crystal	symmetry	case	theory	remark	result	measured
Janus PtSSe	#156	-	AM05	-	density of states at the Fermi level 0.155 states/eV per atom; mean Fermi velocity 3.021 10⁵ m/s	-
rock-salt InN	Fm-3m	-	PBE	without LO-TO splitting	highest zone-center phonon frequency 250 cm⁻¹	InN (F-43m): highest zone-centre phonon = 457 cm⁻¹ (film, Raman scattering)
Mo2 Re1 Te8 Ti1	#187	at p = 4 GPa	rev-vdW-DF2	-	lattice constant a 3.539 Å; lattice constant c 26.49 Å; density 8.361 g/cm³; mean distance to the nearest neighbour 2.719 Å; shortest distance from Mo to its first shell of neighbours 2.722 Å; longest distance from Mo to its first shell of neighbours 2.731 Å	-
ordered BiSbSe0.5Te2.5	#8	-	PBE+D3(BJ)	-	volume 31.8 Å³ per atom	-
rocksalt CdO	-	-	MACE-MPA-0 (machine-learned potential)	-	longitudinal speed of sound in a polycrystal 4.779 km/s; transverse speed of sound in a polycrystal 2.318 km/s; elastic Debye temperature 324.9 K	Debye temperature = 450 K
LuAl3O6	R3	-1.6% uniaxial strain along [1-100]	HSEsol	-	calculated smallest direct gap 6.757 eV	-
Ba2 O6 Sn1 Ti1	#123	+2.4% [001] uniaxial strain	r²SCAN	doubtful	hole mass (harmonic mean over directions) 1.489 m_e	-
C3 Si1 Sn4	#25	-	rVV10	-	lattice constant a 3.017 Å; lattice constant b 3.569 Å; lattice constant c 14.50 Å; density 5.731 g/cm³; mean distance to the nearest neighbour 2.239 Å; shortest distance from Sn to its first shell of neighbours 2.127 Å	-
Hf1 Mg1 O12 Sc6	#5	(001) biaxial strain, ε = -0.5%	PBE	doubtful	hole mass (harmonic mean over directions) 2.977 m_e	-
Fe2 O3 Pb1	#11	-	PBE+U	-	formation energy -1.39 eV per atom	-
Ag2 Al1 Co1	#166	-	PET-OMat-S (machine-learned potential)	-	shear modulus (Hill average) 31.09 GPa; Young's modulus (Hill average) 85.38 GPa; elastic constant C11 162.6 GPa; elastic constant C12 99.29 GPa; elastic constant C13 79.57 GPa; elastic constant C33 168.0 GPa	-
ordered Sc0.5In0.5N	#166	(0001) biaxial strain, ε = -1%	PBEsol	-	volume 11.7 Å³ per atom	-
Al1 P4 Y3	#221	-	r²SCAN	-	density 3.973 g/cm³; mean distance to the nearest neighbour 2.794 Å; lattice constant a 5.588 Å; mean distance from the Al site to its 6 nearest neighbours 2.794 Å	-
S2 Si1 Ti1	#25	-	PBE+D3(BJ)	-	lowest optical phonon at the zone centre (negative if imaginary) 126.5 cm⁻¹	-
Pt1 S2 Se2 Ta1	#164	(0001) biaxial strain, ε = +0.5%	PBE+D3(BJ)	-	volume 19.8 Å³ per atom	-
Ni1 Ru1 Si2	#4	(001) biaxial strain, ε = -1%	MACE-MPA-0 (machine-learned potential)	-	volume 12.1 Å³ per atom	-
KAsSiO	R3m	-	r²SCAN	-	volume 32.1 Å³ per atom	-
Al1 B5 N6	#8	at p = 8 GPa	r²SCAN	-	calculated smallest direct gap 6.220 eV	-
W3Mo2	Fmmm	-3% biaxial strain in the (001) plane, other dimensions held	EAM (force field)	-	energy relative to the unstrained cell 66.45 meV/atom; mean in-plane stress, positive in tension -24.10 GPa	-
ordered AlAs0.5Sb0.5	#160	-	LDA	-	lowest optical phonon at the zone centre (negative if imaginary) 58.88 cm⁻¹	-
Pb2HfTiO6	P4mm	-1.6% biaxial strain in the (110) plane	PBEsol	-	volume 13.0 Å³ per atom	-
HfWC2	P4/mmm	on the lattice of HfNbC2	PBE	-	density of states within about 0.2 eV of the Fermi level 0.381 states/eV per atom; mean Fermi velocity 7.262 10⁵ m/s; shear modulus (Hill average) 174.8 GPa; Young's modulus (Hill average) 423.4 GPa; elastic constant C11 454.7 GPa; elastic constant C12 178.9 GPa	-
rhombohedral perovskite KNbO3	-	+2% uniaxial deformation along [11-20], cell otherwise fixed	HSE06@PBE	-	calculated band gap 4.05 eV	-
O5 Ta1 V1	#107	-	PBE	-	calculated band gap 0.17 eV	-
ordered In0.5Al0.5P0.5Sb0.5	#160	(0001) biaxial strain, ε = -1.2%	PBEsol	-	energy relative to the unstrained cell 2.671 meV/atom; mean in-plane stress, positive in tension -1.270 GPa	-
Co2 Cr1	#139	-	rSCAN	doubtful: it includes the strain energy of another functional's geometry	formation energy 0.36 eV per atom	-
GeSi5	P2/m	at 1 GPa	PBEsol	-	calculated smallest direct gap 0.549 eV	-
CdAl2Se2Te2	Ama2	C2 order with 50% unlike pairs	optB88-vdW	-	mean electron effective mass 0.21 electron masses	-
Al5 Ti3	#47	+2% [100] uniaxial strain	PBEsol	-	longest distance from Al to its first shell of neighbours 2.907 Å; mean transverse strain -0.539 %	-
Br3 Cu1 In1	#14	-	PET-OMat-S (machine-learned potential)	-	bulk modulus 9 GPa	-
ordered Cd0.4Hg0.4Zn0.2Te	#160	(0001) biaxial strain, ε = +0.75%	PBE	-	lattice constant a 4.665 Å; lattice constant c 56.45 Å; density 6.224 g/cm³; mean distance to the nearest neighbour 2.821 Å; shortest distance from Cd to its first shell of neighbours 2.862 Å; longest distance from Cd to its first shell of neighbours 2.869 Å	-
Ga2 In1 P3	#36	+2% [100] uniaxial strain	PW91	-	hole mass (harmonic mean over directions) 0.177 m_e; energy relative to the unstrained cell 3.068 meV/atom; uniaxial stress, positive in tension 2.106 GPa	-